First-principles data

- Bi3SbSe2Te4 (space group #6): PBE+D3(BJ) mean interlayer spacing ⟨d⟩ 9.891 Å
- ScAlBr4Cl2 (space group P-1): PET-OMat-S (machine-learned potential) incompressibility 24 GPa
- IrNiGe2 (space group Pmn21): GGA-PBEsol (remark: doubtful: it includes the strain energy of another functional's geometry) heat of formation -0.38 eV/atom
- Pt-Ag compound Pt4Ag (space group #2): GGA-PBEsol (remark: doubtful) N(E) within ~0.4 eV of EF 1.161 states/eV per atom
- InSb (indium antimonide) (space group #59): GGA-PBE V/N 28.6 Å³ per atom; vs lab value: InSb (F-43m): volume 33.98 Å³/atom (diffraction)
- Mg14AgSb (space group P-6m2): r²SCAN N(E) within ~0.4 eV of EF 0.373 states/eV per atom
- Hf3ZrO8 (space group Pmm2), N substituting for O (site 2 of 6), 12.5% N: r²SCAN (remark: doubtful) net magnetic moment of the simulation cell (spin only) 1 Bohr magnetons, max. atomic spin moment ms 0.498 Bohr magnetons
- ordered InP0.5Sb0.5 (space group #156), (11-20) slab, 4.4 Å film: GGA-PBEsol calculated direct gap Eg,dir 1.560 eV
- beta-PtAl, (110) slab, 4.3 Å film: SevenNet-l3i5 (machine-learned potential) surface formation energy 0.95 J m-2
- ScAlN2 (space group P3m1), neutral Cu interstitial, 36-atom cell: GGA-PBE maximum host-atom displacement 0.202 Å
- delta-HfN, (001) slab, 6.8 Å film: r²SCAN N(E) within ~0.2 eV of EF 0.323 states/eV per atom
- ordered Ge1.5Si1.5N4 (space group #5), silicon-site indium (In_Si) (site 1 of 2), 1 in 6: LDA net magnetic moment of the simulation cell (spin only) 1 Bohr magnetons, max. atomic spin moment ms 0.152 Bohr magnetons